Calculated properties

We ran DFT (r2SCAN) on CaHfO3 in Pm-3m (on the lattice of CaTiO3) and found that its calculated direct gap Eg,dir is 4.492 eV.
When a 2D form of Mo2S3Se is calculated with HSE03, the calculated direct gap Eg,dir is 2.063 eV.
When Ga6Al2Te3Se3S2 in Pm (at p = 1.5 GPa) is calculated with PBE+D3, the calculated direct gap Eg,dir is 0.821 eV.
When Al4InScN6 in Cm (-1.5% isotropic strain within the (001) plane) is calculated with DFT (PBE), the calculated direct gap Eg,dir is 3.039 eV.
We ran GLLB-SC on AlGa5P3As3 in Pm (+3.6% isotropic strain within the (010) plane) and found that its calculated direct gap Eg,dir is 0.864 eV.
When AlIn2N3 in P6_3mc is calculated with optB88-vdW, the calculated direct gap Eg,dir is 0.412 eV.
We ran HSE06@PBE on AlPO4 in I-4 (-2% isotropic strain within the (001) plane) and found that its calculated direct gap Eg,dir is 7.767 eV.
When WSTe in R3m (+1% isotropic strain within the (0001) plane) is calculated with HSE06@PBE, the calculated direct gap Eg,dir is 1.930 eV.
When Mg0.25Zn0.75O (alloy, wurtzite, P63mc) is measured, the band gap is 3.8 eV (film, 300 K, optical absorption). When Zn3MgO4 in P3m1 (+2% isotropic strain within the (0001) plane) is calculated with HSE06@PBE, the calculated direct gap Eg,dir is 2.985 eV.
We ran HSE06@PBE on Mo2S3Te in P3m1 and found that its calculated direct gap Eg,dir is 1.511 eV.
We ran hybrid DFT (HSE06) on InLiO2 in P4_12_12 and found that its calculated direct gap Eg,dir is 3.266 eV.
Experiment gives unstrained ZrO2 (monoclinic, P21/c) a smallest direct gap of 5.3 eV (electron energy loss spectroscopy). When monoclinic ZrO2 in P2_1/c (under biaxial strain of +2.25% in the (001) plane, other dimensions fixed) is calculated with DFT (LDA), the calculated direct gap Eg,dir is 3.542 eV.
Experiment gives unstrained SiC (cubic, F-43m) a smallest direct gap of 6.0 eV (300 K). We ran GFN1-xTB (tight binding) on wurtzite SiC ([1-100] axis strained uniaxially by -3%) and found that its calculated direct gap Eg,dir is 4.087 eV.
When SnPbCsBr5 in Fmmm is calculated with DFT (r2SCAN), the calculated direct gap Eg,dir is 3.038 eV.
We ran PBE0 on ZnCdMgO3 in P3m1 ([1-100] axis strained uniaxially by +0.75%) and found that its calculated direct gap Eg,dir is 3.203 eV.
We ran HSE06@PBE on HfLi2F6 in P-31m and found that its calculated direct gap Eg,dir is 10.35 eV.
We ran revPBE on AgAu3O2 in R-3m (+0.75% biaxial strain in the (0001) plane) and found that its calculated direct gap Eg,dir is 1.050 eV.
We ran GW (G0W0 from PBE) on tetragonal TiPbO3 and found that its calculated direct gap Eg,dir is 3.910 eV.
When Cd3HgS2Se2 in P3m1 (under biaxial strain of +2% in the (0001) plane, other dimensions fixed) is calculated with hybrid DFT (HSE06), the calculated direct gap Eg,dir is 0.825 eV.
In the lab, ZnGeN2 (Pna21) shows a band gap of 3.4 eV (direct). We ran PBE+D3(BJ) on ZnGeN2 in P2_1/c and found that its calculated direct gap Eg,dir is 1.723 eV.
In the lab, GaF3 (R-3c) shows a band gap of 9.8 eV. We ran optB88-vdW on GaF3 in R-3c and found that its calculated direct gap Eg,dir is 4.638 eV.
When GeBi2Sb2Te7 in P3m1 is calculated with DFT (r2SCAN), the calculated direct gap Eg,dir is 0.416 eV.
As measured, Zn2MgO3 (alloy, P63mc) has a band gap of 3.99 eV (film, optical transmission). When Zn2MgO3 in P3m1 is calculated with HSE06@PBE, the calculated direct gap Eg,dir is 2.970 eV.
We ran PBE0@PBE on BiInCs2BrCl5 in I4mm (-2.25% strain along the [001] axis, no transverse cell relaxation) and found that its calculated direct gap Eg,dir is 2.353 eV.
When In5P4As in R3m (+1.5% isotropic strain within the (0001) plane) is calculated with DFT (PBE) (remark: doubtful: the gap is so narrow that the bands may be crossed or inverted), the calculated direct gap Eg,dir is 0.067 eV.
When SnHf3O8 in P-43m is calculated with DFT (PBEsol), the calculated direct gap Eg,dir is 3.970 eV.
Measurements on SnS2 (P-3m1) find a smallest direct gap of 2.88 eV (optical measurement). When 1T-SnS2 is calculated with GW (G0W0 from LDA), the calculated direct gap Eg,dir is 2.575 eV.
When Be3Na2S4 in P-6m2 is calculated with rSCAN, the calculated direct gap Eg,dir is 2.781 eV.
As measured, WSe2 (P63/mmc) has a smallest direct gap of 1.73 eV (2H). We ran DFT (r2SCAN) on 2H-WSe2 and found that its calculated direct gap Eg,dir is 1.642 eV.
When AlScN2 in P4/mmm (same cell size and shape as ScGaN2) is calculated with PBE0, the calculated direct gap Eg,dir is 2.694 eV.
When moschelite (HgI) in I4/mmm is calculated with hybrid DFT (HSE06), the calculated direct gap Eg,dir is 2.620 eV.
We ran DFT (r2SCAN) on CSiO4 in I41md (+2.4% uniaxial strain along [110], other dimensions held) and found that its calculated direct gap Eg,dir is 5.520 eV.